1. Be2C (Fm-3m): optB86b-vdW theoretical minimum direct energy gap 4.18 eV
2. BiAgP2Se6 (R-3), based on the r²SCAN-rVV10 crystal structure: G0W0 from PBE theoretical minimum direct energy gap 2.09 eV; vs measured: smallest direct gap 1.67 eV (20 K, micro-thermoreflectance)